Calculated properties

Compound & Symmetry & System & Theory & Remark & Result & measured \\
\hline
B$_{2}$NP & No. 115 & - & PW91 & - & volume 9 Å³ per atom & - \\
LiNbO$_{3}$ (lithium niobate) & No. 12 & - & vdW-DF-cx & doubtful: it includes the strain energy of another functional's geometry & ΔE$_{f}$ -2.7 eV per atom & LiNbO3 (R3c): formation enthalpy = -1338 kJ/mol \\
Ni$_{2}$AlAs & No. 26 & - & PW91 & - & density of states within about 0.2 eV of the Fermi energy 0.382 states/eV per atom & - \\
ordered Hf$_{0.6}$Zr$_{0.4}$N & No. 166 & +2% axial strain in the [1$\bar{1}$00] direction & r²SCAN & - & length of lattice vector c 39.23 Å; density 11.05 g cm⁻³; mean distance to the closest neighbouring atom 2.249 Å; shortest bond length from Zr to its first coordination sphere 2.313 Å; longest Zr–X distance (X = first-shell neighbor) 2.342 Å; mean lateral strain ε$_{lat}$ -0.548 % & - \\
Ba$_{2}$LaTaO$_{6}$ & No. 148 & -0.75% axial strain in the [0001] direction & HSE06@PBE & - & calculated direct band gap 5.510 eV & - \\
MgS (magnesium sulfide) & No. 186 & biaxially strained by -2.4% in the (0001) plane & DFT-LDA & - & strain energy E$_{s}$ 8.225 meV per atom; mean in-plane stress (negative in compression) -2.526 GPa & - \\
In3GaTe4 & I422 & at 1.5 GPa & r²SCAN & - & volume 30 Å³ per atom & - \\
SnF$_{4}$ (tin(IV) fluoride) & No. 139 & biaxially strained by -0.8% in the (001) plane & r2SCAN+D3(BJ) & - & a 4.040 Å; length of lattice vector c 7.706 Å; density 5.142 g cm⁻³; mean distance to the closest neighbouring atom 1.949 Å; longest F–X distance (X = first-shell neighbor) 2.020 Å; lattice strain perpendicular to the (001) planes 0.054 % & unstrained SnF4 (SnF4 type, I4/mmm): a = 4.048, c = 7.93 Å; unstrained SnF4 (tetragonal, I4/mmm): density = 4.78 g/cm³ (298 K) \\
BiNiO$_{3}$ (bismuth nickelate) & No. 161 & biaxially strained by +4.5% in the (11$\bar{2}$0) plane & SevenNet-l3i5 (machine-learned potential) & - & strain energy E$_{s}$ 24.95 meV per atom; mean in-plane stress (negative in compression) 6.876 GPa & - \\
B11 ZrAg & P4/nmm & - & r²SCAN & - & density of states within about 0.2 eV of the Fermi energy 0.543 states/eV per atom; average v$_{F}$ 4.847 10⁵ m/s & - \\
w-boron arsenide & - & - & r2SCAN+rVV10 & - & relative energy vs. the sphalerite-type polymorph 11.61 meV per atom & - \\
Ni$_{3}$Sn$_{4}$ & No. 12 & biaxially strained by -0.8% in the (010) plane & GGA-PBE & - & density of states within about 0.2 eV of the Fermi energy 0.458 states/eV per atom; strain energy E$_{s}$ 1.082 meV per atom; mean in-plane stress (negative in compression) -1.222 GPa & - \\
AlBN$_{2}$ & No. 8 & - & GGA-PBEsol & - & volume 9 Å³ per atom & - \\
PdAg$_{2}$Sn & No. 225 & - & GGA-PBE & - & ΔE$_{f}$ -0.1 eV per atom & - \\
simple cubic germanium & No. 221 & - & GGA-PBEsol & - & volume 19 Å³ per atom & Ge (Fd-3m): volume = 22.63 Å³/atom (298 K, diffraction) \\
Na$_{2}$O (sodium oxide) & No. 62 & - & GGA-PBEsol & doubtful: it includes the strain energy of another functional's geometry & total-energy difference E − E_P63/mmc -92.41 meV per atom & - \\